DFT results

crystal, symmetry, case, method, remark, result, experiment
LaAuSe2, Pnnm, -, HSE06, -, E_f -1.47 eV per atom, -
HgZn3Se2Te2, "Cm, no. 8", -, Stillinger-Weber (force field), without LO-TO splitting, ω_max(Γ) 303 cm^-1, -
SnS2 (tin(IV) sulfide), "R-3m, no. 166", -, rVV10, -, calculated Eg 0.98 eV, "SnS2 (P-3m1): band gap 2.28 eV (single crystal, XPS and inverse photoemission)"
LuFCl2, C2/c, at 4 GPa, r²SCAN, -, calculated smallest valence-to-conduction band gap at the same k-point 5.495 eV, -
Rb2NaNbO4, "I-42m, no. 121", -, PBEsol, -, εs 6.1, -
Na2LiSb, "F-43m, no. 216", -, HSE06, -, E_f -0.55 eV per atom, -
AgZnPO4 (silver zinc phosphate), "I-4, no. 82", (001) plane strained biaxially by +1.6%, PBEsol+U, -, lowest ω_opt(Γ) (< 0 if imaginary) 67.63 cm^-1; average high-frequency dielectric constant 3.162; n∞ (orientational average) 1.778; Δn (ne − no) -0.024, -
rhombohedral lanthanum orthoferrite, "R-3c, no. 167", -, vdW-DF2, doubtful, E_f -2.74 eV per atom, "LaFeO3 (Pnma): formation enthalpy -1374 kJ/mol, or -2.848 eV/atom (298 K)"
TlGaCl5F, "P1, no. 1", -, PET-MAD-S 1.6 (machine-learned potential), -, average volume per atom 22.1 Å^3/atom, -
L12 Ni3Ge, -, (111) plane strained biaxially by -1.5%, CHGNet 0.3.0 (machine-learned potential), -, average volume per atom 11.2 Å^3/atom, -
Ca2Pd4SiGeSb2, "Amm2, no. 38", -, vdW-DF-cx, -, density of states within about 0.2 eV of the Fermi energy 0.446 states/eV per atom, -
Ge5Si7, "P3m1, no. 156", -, PBEsol, -, "lowest ω_opt(Γ) (< 0 if imaginary) 48.29 cm^-1; mean phonon thermal conductivity κph at a temperature of 300 K 45.08 W m-1 K-1; phonon thermal conductivity perpendicular to the c-axis at 300 K 53.98 W m-1 K-1; κl,avg (300 K, no isotope scattering) 51.64 W m-1 K-1", -
RaCaPd2O6, "P3m1, no. 156", -, r2SCAN+D3(BJ), -, average electron effective mass 2.62 m_0, -
CsKGe2F6, "Pm, no. 6", -, mBJ, doubtful, mh* (harmonic average over directions) 1.808 m_0, -
CdSi, "Cmcm, no. 63", -, PET-OMat-S (machine-learned potential), -, average volume per atom 22.9 Å^3/atom, -
Rb2PdF6, "P-3m1, no. 164", -, SevenNet-l3i5 (machine-learned potential), -, E_f -2.14 eV per atom, -
PbZn2SeTe2, "Cm, no. 8", -, MS2, -, mh* (harmonic average over directions) 0.402 m_0, -
ordered Cs0.5Rb0.5Te, "Pmc2_1, no. 26", (001) plane strained biaxially by +2%, HSE06, -, lowest ω_opt(Γ) (< 0 if imaginary) 26.24 cm^-1, -
Y6WO12, "R-3, no. 148", uniaxial strain ε = -2.4% along [0001], PBEsol, -, lowest ω_opt(Γ) (< 0 if imaginary) 109.5 cm^-1, -
BSi2P, "I-42d, no. 122", at 8 GPa, PBEsol+D3, without LO-TO splitting, ω_max(Γ) 841 cm^-1, -
In2SbGaAlAs5, Cm, +4.5% uniaxial strain along [001], r²SCAN, -, calculated Eg 0.35 eV, -
SrSn2Ge2, "P-3m1, no. 164", -, HSE06, -, average volume per atom 28.1 Å^3/atom, -
Hf2TiRu3Fe3Ge3, "Imm2, no. 44", -, PBEsol, -, G_Hill 106.7 GPa; Young's modulus (Voigt–Reuss–Hill average) 277.0 GPa; maximum phonon frequency at Γ (simulation cell) 285.0 cm^-1; mixing energy relative to TiRuFeGe and HfRuFeGe in the F-43m structure 5.936 meV atom⁻¹; Poisson's ratio from the Hill-averaged bulk and shear moduli 0.298; vL (polycrystal) 5.759 km s⁻¹, -
cubic manganese hexafluorozirconate, "Fm-3m, no. 225", "+1% equibiaxial strain in (001), other strain components zero", PBE0, -, magnetic moment 0.62 Bohr magnetons per atom, -